First-principles data

DFT-r2SCAN predicts that In2AlP2N (space group Cm) has an average volume per atom of 20.0 Å³ per atom.

HSE12s predicts that monoclinic barium bismuthate (space group C2/m, #12) has an average volume per atom of 16.2 Å³ per atom. In the lab, BaBiO3 (C2/m) shows a volume of 16.42 Å³/atom (diffraction).

DFT-PBEsol gives tetragonal SrFeRhP2 (space group I-4m2, #119) an average volume per atom of 17.0 Å³ per atom.

DFT-r2SCAN predicts that Nb2W3Al (space group R-3m) has an average volume per atom of 16.9 Å³ per atom.

DFT (LDA) gives monoclinic In3AlSb3As (space group Cm, #8) (under uniaxial strain of -1.5% in the [100] direction) an average volume per atom of 30.5 Å³ per atom.

r2SCAN+rVV10 gives Cs2CoS2F (space group P-3m1) (+0.75% uniaxial strain along [0001]) an average volume per atom of 21.8 Å³ per atom.

mBEEF predicts that hexagonal TaPt6Si4 (space group P-6m2, #187) has an average volume per atom of 14.6 Å³ per atom.

DFT-HSE06 predicts that tetragonal AlB2N3 (space group P-4m2, #115) (at 3 GPa) has an average volume per atom of 7.1 Å³ per atom.

DFT-PBEsol predicts that hcp Fe (space group P63/mmc) (+0.75% biaxial strain in the (11-20) plane) has an average volume per atom of 9.9 Å³ per atom. In experiments on unstrained Fe (Im-3m), the volume is 11.64 Å³/atom (10 K, diffraction).

DFT-HSE06 gives tetragonal barium metaplumbate an average volume per atom of 15.5 Å³ per atom. When BaPbO3 (C2/m) is measured, the volume is 15.47 Å³/atom (diffraction).

DFT-HSE06 predicts that Ba3V2O8 (space group R-3m) (-1.5% biaxial strain in the (0001) plane) has an average volume per atom of 15.6 Å³ per atom. When unstrained Ba3V2O8 (R-3m) is measured, the volume is 15.79 Å³/atom (diffraction).

SCAN+rVV10 gives monoclinic SbS2 (space group C2/m, #12) (-1% biaxial strain parallel to (001)) an average volume per atom of 22.9 Å³ per atom.

PET-OMat-S (machine-learned potential) predicts that cubic LiKHgTe (space group F-43m, #216) has an average volume per atom of 30.2 Å³ per atom.

DFT-PBEsol gives Ru2NiAl3 (space group P4/mmm) an average volume per atom of 12.8 Å³ per atom.

DFT-r2SCAN gives cubic Cu7In (space group Fm-3m, #225) an average volume per atom of 12.7 Å³ per atom.

HISS gives Ir2Au5 (space group C2/m) an average volume per atom of 16.5 Å³ per atom.

DFT-r2SCAN predicts that monoclinic Cs3RbCu2P2 (space group Pm, #6) (-2.4% biaxial strain parallel to (100)) has an average volume per atom of 31.7 Å³ per atom.

DFT-r2SCAN predicts that tetragonal Zr6WPt (space group I4/mmm, #139) (under uniaxial strain of -2.4% in the [110] direction) has an average volume per atom of 20.6 Å³ per atom.

BLYP gives WC-type hafnium monosulfide (+1.2% biaxial strain parallel to (11-20)) an average volume per atom of 18.4 Å³ per atom.

DFT-HSE06 gives tetragonal Ru2Si3 (ruthenium sesquisilicide) (space group I4/mmm, #139) an average volume per atom of 12.8 Å³ per atom. Experimentally, Ru2Si3 (P-4c2) has a volume of 13.47 Å³/atom (diffraction).

PET-OMAD-S (machine-learned potential) gives orthorhombic InAl2NAs2 (space group Immm, #71) an average volume per atom of 15.8 Å³ per atom.

AM05 predicts that cubic In4SbBi3 (space group P-43m, #215) has an average volume per atom of 38.0 Å³ per atom.

DFT-r2SCAN predicts that monoclinic BaMgCu2 (space group C2/m, #12) has an average volume per atom of 24.8 Å³ per atom.

DFT-PBEsol gives Cs2MgI2Cl2 (space group I4/mmm) (-2.25% uniaxial strain along [100]) an average volume per atom of 35.6 Å³ per atom.

DFT (LDA) predicts that rhombohedral CdAlAsSe (space group R3m, #160) has an average volume per atom of 24.4 Å³ per atom.

rev-vdW-DF2 gives tetragonal Hf2Ge (space group I4/mcm, #140) an average volume per atom of 19.3 Å³ per atom.

MS1 predicts that hexagonal Co2Ge (space group P63/mmc) has an average volume per atom of 11.0 Å³ per atom.

PET-OMAD-S (machine-learned potential) gives tetragonal CuPtCd4 (space group P4/mmm, #123) an average volume per atom of 20.4 Å³ per atom.

DFT-r2SCAN predicts that NiAu2In (space group P4/mmm) has an average volume per atom of 16.6 Å³ per atom.

r2SCAN+SOC predicts that monoclinic BaSr2Zn3O6 (space group C2, #5) (at 6 GPa) has an average volume per atom of 14.8 Å³ per atom.

DFT-r2SCAN predicts that GaAl4PAs4 (space group Imm2) (at 6 GPa) has an average volume per atom of 20.9 Å³ per atom.

DFT-PBEsol gives monoclinic AlGa3TiO8 (space group Cm, #8) (at 10 GPa) an average volume per atom of 10.2 Å³ per atom.